DFT results

formula  symmetry  case  method  remark  V/N [A^3/atom]  observed
Ag2SbAsSe4  Imma  -  PBEsol  -  21.7  -
TaCoAg  Cmcm  -0.8% axial strain in the [010] direction  EAM (force field)  doubtful: it relaxed to a cell whose proportions differ from the given one's by over 8%  15.4  -
YTaN2O  P4mm  -  r2SCAN  -  13.6  -
Ca2LiIn3Al4  P-4m2  -  MACE-MPA-0 (machine-learned potential)  -  23.6  -
Pd3Cd  P63/mmc  -  OFR2  -  15.6  -
CH3Cl  Cmc21  -  PET-OMat-S+D3(BJ) (machine-learned potential)  -  12.0  -
Mn8C  Fm-3m  -  r2SCAN  doubtful  12.3  -
CaRhSe3  Cmcm  +1% (001) biaxial strain  PBEsol  -  20.4  -
Fe2Ga2O5  P-3m1  ferromagnetic  rVV10  -  11.4  -
GeGaF5  C2/c  -  PBEsol  -  13.6  -
Cs4CrTe4  I-42m  -  PBEsol  -  46.5  -
C6H5ClN2  P-1  at 6 GPa  rVV10  -  8.9  C6H5ClN2 (P-1) at ambient pressure: volume = 12.61 Å³/atom (123 K, diffraction)
Fe4Sb5O13  P-1  -  HISS  not the ground state  14.7  -
CsNa2SbSe4  I-42m  -  LDA  -  31.0  -
ZrSe2  P63mc  -  rVV10  -  26.4  -
KNp2Te6  Immm  -  MACE-MPA-0 (machine-learned potential)  -  34.5  -
K5AuCl4  C2/m  -  PBEsol  -  31.6  -
Pb4SSe2Te  R3m  ordered R3m structure with 20% unlike-atom pairs  r2SCAN  -  30.0  -
WSn4C5  P3m1  -  PET-MAD-S 1.6 (machine-learned potential)  -  15.4  -
HgZnSeTe  Pmn21  -  r2SCAN  -  28.6  -
MgCo6GaC2  Fm-3m  +3% axial strain in the [111] direction  PBEsol  -  10.3  -
Cs2SnF6  Fm-3m  -  PBEsol  -  21.0  -
wurtzite ZnSe  -  -3% axial strain in the [11-20] direction  HSE06  -  22.9  unstrained ZnSe (P63mc): volume = 22.39 Å³/atom (diffraction)
WReS2Te2  Cm  at 4 GPa  rVV10  -  20.9  -